formula & symmetry & case & measured & theory & remark & result \\
\hline
ordered Mg0.5Cd0.5Se0.5Te0.5 & R3m & -2% equibiaxial strain in (10-10) & - & hybrid DFT (HSE06) & - & calculated lowest direct bandgap 1.793 eV; strain energy E_s 5.431 meV per atom; mean in-plane stress (negative in compression) -1.350 GPa \\
B2 TaRu & Pm-3m & at 1.5 GPa & TaRu (Pm-3m) at ambient pressure: volume 16.19 Å³/atom (diffraction) & DFT (PBEsol) & - & mean atomic volume 15.4 Å³/atom \\
Mn2N & Pnnm & -1% equibiaxial strain in (001) & - & DFT (r2SCAN) & - & calculated energy gap 0.00 eV \\
Cs2USe4 & I4/mmm & - & - & DFT (r2SCAN) & - & electron band mass 0.74 m_e \\
Pb2CdSnTe4 & Cmmm & - & - & DFT (PBEsol) & without LO-TO splitting & highest optical phonon frequency at Γ 120 cm^-1 \\
Ca2AlCrF10 & P-1 & under 6 GPa pressure & - & DFT (PBEsol) & - & highest spin moment of any atom 2.788 μB \\
Fe3Zn & Immm & - & - & vdW-DF-cx & - & formation energy from the elements 0.00 eV/atom \\
ordered BeZnS0.5Te1.5 & R3m & - & - & DFT (PBEsol) & - & mean atomic volume 22.7 Å³/atom \\
SrMg2P2O8 & P-3 & - & - & DFT (PBEsol) & - & mean atomic volume 14.3 Å³/atom \\
CSe2 & Cmce & - & - & rVV10 & - & directionally averaged hole effective mass (harmonic mean) 0.631 m_e \\
ZnGaNO & Pca21 & uniaxially strained by -3% along [100] & - & DFT (r2SCAN) & - & mean atomic volume 11.5 Å³/atom \\
MnRhAs & P-62m & spins 120° order & - & DFT (PBEsol) & - & average nearest-neighbor distance 2.460 angstrom \\
La2Pd3PtAgGa3 & Cm & -3% equibiaxial strain in (001) & - & DFT (r2SCAN) & doubtful: it relaxed to a cell whose proportions differ from the given one's by over 8% & density of electronic states g(E) within roughly 0.4 eV on either side of the Fermi level 0.538 states/eV per atom; strain energy E_s 4.471 meV per atom; mean in-plane stress (negative in compression) -0.599 GPa \\
Cd2CrAl3O8 & R-3m & - & - & DFT (PBEsol) & - & mean atomic volume 10.7 Å³/atom \\
RbGeCl3 & R-3 & - & - & PET-OMat-S (machine-learned potential) & - & formation energy from the elements -1.48 eV/atom \\
Kr & P63/mmc & - & Kr (solid, Fm-3m): band gap 11.6 eV (single crystal) & MS1 & - & calculated lowest direct bandgap 8.114 eV \\
YMnRh2 & Pmmm & - & - & DFT (r2SCAN) & doubtful: it includes the strain energy of another functional's geometry & formation energy from the elements -0.64 eV/atom \\
TlSnSbBr6 & P312 & - & - & hybrid DFT (HSE06) & - & cell length a 7.485 angstrom; unit-cell parameter c 7.303 angstrom; density ρ 4.331 g/cm³; average nearest-neighbor distance 2.897 angstrom; shortest bond length from Sb to its first coordination sphere 2.813 angstrom; longest Sb–neighbour distance in the first coordination sphere 2.813 angstrom \\
CoPd & R-3m & under 3 GPa pressure & - & DFT (PBEsol) & - & mean atomic volume 12.6 Å³/atom \\
C6H9N3S2 & P21 & under 1 GPa pressure & - & PBEsol+D3(BJ) & - & electron band mass 1.93 m_e \\
TaVSi2As2 & P4mm & - & - & DFT (PBEsol) & - & density of electronic states g(E) within roughly 0.2 eV on either side of the Fermi level 0.260 states/eV per atom \\
Sc2MnIr2NiAl2 & P-4m2 & - & - & DFT (r2SCAN) & doubtful & formation energy from the elements -0.79 eV/atom \\
Li4CoSn2S7 & C2 & - & - & DFT (r2SCAN) & - & magnetization M 0.21 μB/atom \\
CdHg2S2Se & R3m & - & - & DFT (r2SCAN) & - & mean atomic volume 27.1 Å³/atom \\